DFT results

Crystal & Space group & System & Theory & Remark & Result & observed \\
\hline
Ga$_2$AlP$_2$As & P3m1 & uniaxial [1$\bar{1}$00] strain of -2% & GGA-PBE & - & computed direct band gap 1.198 eV & - \\
cadmium tin diphosphide (CdSnP$_2$) & P3m1 & uniaxial strain ∥ [11$\bar{2}$0]: +1.5%, transverse dimensions constant & GGA-PBE & - & computed band gap E$_g$ 0.00 eV & unstrained CdSnP2 (I-42d): band gap = 1.14 eV \\
HfTa2TiO8 & Pm & at 8 GPa & r²SCAN & - & net magnetization 0.08 μB per atom & - \\
MnIn$_2$TiO$_6$ & P$\bar{6}$m2 & uniaxial [11$\bar{2}$0] strain of -1% & LDA & - & unit-cell edge length c 11.95 Å; ρ 6.283 g/cm^3; average nearest-neighbor distance ⟨d$_{NN}$⟩ 1.968 Å; shortest bond length from O to its first coordination sphere 1.901 Å; distance from O to its farthest first-shell neighbor 2.216 Å; average lateral strain 0.353 % & - \\
SnSiO$_4$ & F$\bar{4}$3m & - & rigid-ion Morse (force field) & - & lowest zone-center optical phonon frequency (negative if imaginary) 76.63 1/cm & - \\
Mg$_{10}$TlIn & C2 & -3.6% equibiaxial strain in (001) & r²SCAN & - & distance from In to its farthest first-shell neighbor 3.291 Å; perpendicular strain ε$_⊥$ along the (001) normal 4.528 % & - \\
ScMn5Sn2C2 & I4/mmm & +0.75% biaxial strain in the (110) plane & GGA-PBE & - & volume per atom 14.3 Å³/atom & - \\
Hf$_4$CN$_3$ & R$\bar{3}$m & uniaxial [0001] strain of +2% & PET-OMat-S (machine-learned potential) & - & strain energy E$_s$ 4.861 meV/atom; longitudinal stress in uniaxial tension (+) or compression (−) 6.516 GPa & - \\
Pt & Fm-3m & - & GGA-PBE & - & ρ 20.80 g/cm^3; average nearest-neighbor distance ⟨d$_{NN}$⟩ 2.803 Å; a 3.964 Å; mean distance between the platinum site and the 12 closest atoms 2.803 Å & density = 21.47 g/cm³ (fcc), a = 3.924 Å (fcc) \\
B2 RuTa & Pm$\bar{3}$m & - & PET-MAD-S 1.6 (machine-learned potential) & - & volume per atom 15.7 Å³/atom & volume = 16.19 Å³/atom (diffraction) \\
AlN & F-43m & - & r²SCAN & without LO-TO splitting & highest-frequency Γ mode without LO–TO splitting 663 1/cm & AlN (F-43m): highest zone-centre phonon = 646 cm⁻¹ (film, infrared spectroscopic ellipsometry) \\
Li2ClBr & P3m1 & +1% biaxial strain in the (0001) plane & GGA-PBEsol & - & perpendicular strain ε$_⊥$ along the (0001) normal -1.126 % & - \\